formula  symmetry  case  theory  result  measured
Hf3Cu2Ga4  Cm  -  DFT (r2SCAN)  density 10.72 g/cm³; energy above competing phases 19 meV/atom; cohesive energy 4.71 eV/atom; states at Fermi level 0.42 per eV per atom  -
potassium tungstate  C2/m, monoclinic  -  derived from the RPA on the volume (on r2SCAN's orbitals)  density by the RPA 4.28 g/cm³  density 4.208 g/cm³ (monoclinic)
manganese bismuth telluride  R-3m, rhombohedral  -  r2SCAN+rVV10  density 7.30 g/cm³; energy above competing phases 12 meV/atom; cohesive energy 2.99 eV/atom  -
Tc2Th2C3  C2/m, monoclinic  -  DFT (r2SCAN)  energy of formation -0.36 eV/atom  -
magnesium hafnate  R3c, rhombohedral  -  DFT (r2SCAN)  electronic permittivity by r2SCAN 3.84  -
PtTaSi  Pnma, orthorhombic  -  DFT (r2SCAN)  shear modulus 82 GPa; Young's modulus 222 GPa  -
PtLiH3  Pm-3m, cubic  -  DFT (r2SCAN)  density 7.87 g/cm³; energy above competing phases 17 meV/atom; cohesive energy 3.22 eV/atom; states at Fermi level 0.10 per eV per atom  -
Lu2CaO4  Pnma, orthorhombic  -  DFT (r2SCAN)  density 8.20 g/cm³; energy above competing phases 32 meV/atom; cohesive energy 6.80 eV/atom  density 8.09 g/cm³ (CaFe2O4 type, single crystal, X-ray diffraction)
In2Ba3O6  I4/mmm, tetragonal  -  hybrid DFT (HSE06)  calculated least direct gap 2.89 eV; density 6.44 g/cm³; energy above competing phases -7 meV/atom  -
W2C  P-31m  (10-10) surface  DFT (r2SCAN)  work function 4.23 eV  W2C (phase not stated): work function 4.58 eV (Richardson value, A = 190 A/cm2K2, thermionic emission)
rock-salt cadmium selenide  -  -  hybrid DFT (HSE06)  calculated least direct gap 1.80 eV  CdSe (P63mc): band gap 1.7 eV (bulk)
Ca5Te4S  Immm, orthorhombic  -  DFT (r2SCAN)  bulk modulus 43 GPa  -
monocalcium aluminate  P2_1/m, monoclinic  -  the RPA on formation and cohesion (on r2SCAN's orbitals)  cohesive energy by the RPA 5.95 eV per atom; formation energy by the RPA -3.40 eV per atom  CaAl2O4 (orthorhombic): formation enthalpy -2326 kJ/mol
CoCu2TeO6  I2_12_12_1, orthorhombic  -  r2SCAN+U  energy of formation -1.08 eV/atom  -
Ti8C3N2  R-3m, rhombohedral  -  DFT (r2SCAN)  energy of formation -1.18 eV/atom  -
Cs2SiO2S(110) surface  C2/m, monoclinic  -  r2SCAN+rVV10  surface energy 0.32 J/m2  -
VAu2  Immm  -  DFT (r2SCAN)  volume 16.7 Å³/atom  VAu2 (Cmcm): volume 15.93 Å³/atom (diffraction)
Sc3Mn4Ge4  Immm  -  DFT (r2SCAN)  shear modulus 57 GPa; Young's modulus 142 GPa  -
CuSiO3  Pmma  -  r2SCAN+U+rVV10  gain of a spin spiral over the lowest collinear order 0.4 meV per magnetic atom  -
AlHg2AgS4  I-42m, tetragonal  -  DFT (r2SCAN)  volume 23.5 Å³/atom  -
B1 lanthanum phosphide  -  -  DFT (r2SCAN)  calculated least direct gap 0.34 eV  -
Ni3Cu  Pm-3m  -  DFT (r2SCAN)  net moment 0.43 μB/atom  -
NaScSe2  R-3m  -  the RPA on a second structure type (on r2SCAN's orbitals)  relative energy of the chalcopyrite form by the RPA 261 meV per atom; absolute RPA energy difference from the chalcopyrite form 261 meV per atom  -
LiAsTeO6  P-31c, trigonal  -  DFT (r2SCAN)  bulk modulus 83 GPa  -
Sr-gehlenite (Al2Sr2SiO7)  Cmm2, orthorhombic  -  hybrid DFT (HSE06)  calculated band gap 5.84 eV  Al2Sr2SiO7 (tetragonal, P-421m): optical gap 5.72 eV (powder, host absorption edge, undoped, diffuse reflectance)
Sr2Zn3As2O2  I4/mmm  -  DFT (r2SCAN)  density 5.81 g/cm³; energy above competing phases -4 meV/atom; cohesive energy 3.65 eV/atom  -
CaLaMgTaO6  Pc  -  DFT (r2SCAN)  density 6.48 g/cm³; energy above competing phases -22 meV/atom; cohesive energy 6.66 eV/atom  -
schafarzikite-type NiSb2O4(110) surface  -  -  r2SCAN+U  surface energy 0.35 J/m2  -
wurtzite GaP  P63mc  -  the RPA on a second structure type (on r2SCAN's orbitals)  relative energy of the rock-salt form by the RPA 484 meV per atom  -
Al4NiSrSi2  P4/mmm, tetragonal  -  DFT (r2SCAN)  net moment 0.00 μB/atom  -
KHS3(010) surface  P2_1, monoclinic  -  r2SCAN+rVV10  surface energy 0.24 J/m2  -
Ba3P6O6N8  P-3  -  DFT (r2SCAN)  shear modulus 58 GPa; Young's modulus 146 GPa  -